{"compound": "LiAuH2", "space_group": "R-3m, no. 166", "method": "DFT (r2SCAN)", "volume per atom [Å³/atom]": 10.6}
{"compound": "MnPdNi2", "space_group": "P4/mmm, no. 123", "method": "DFT (r2SCAN)", "volume per atom [Å³/atom]": 12.5}
{"compound": "LuZrTi2P2", "space_group": "I4mm, no. 107", "system": "-1.5% biaxial strain in the (001) plane", "method": "r2SCAN+D3(BJ)", "volume per atom [Å³/atom]": 16.4}
{"compound": "half-Heusler LuNiSb", "space_group": "F-43m, no. 216", "system": "at 8 GPa", "observed": "LuNiSb (F-43m) at ambient pressure: volume 20.04 Å³/atom (diffraction)", "method": "DFT-PBEsol", "volume per atom [Å³/atom]": 18.4}